lithium gallate (space group I4₁/amd); hybrid DFT (HSE06); computed direct band gap 5.525 eV [experiment: LiGaO2 (Pna21): band gap = 5.6 eV (powder, optical band gap)]
Hf3S2Se2Te2 (space group C2/m); r²SCAN+D3(BJ); volume per atom 26.4 Å³ per atom
cubic Hf3N4 (space group I-43d), O substituting for N, 1 in 16; DFT (r2SCAN) (remark: doubtful: it includes the strain energy of another functional's geometry); ΔE_sub -1.76 eV
Si2CO6 (space group C2), neutral O vacancy (site 3 of 3), 36-atom cell, from the pure elements; DFT (PBE) (remark: doubtful: it includes the strain energy of another functional's geometry); E_f 5.02 eV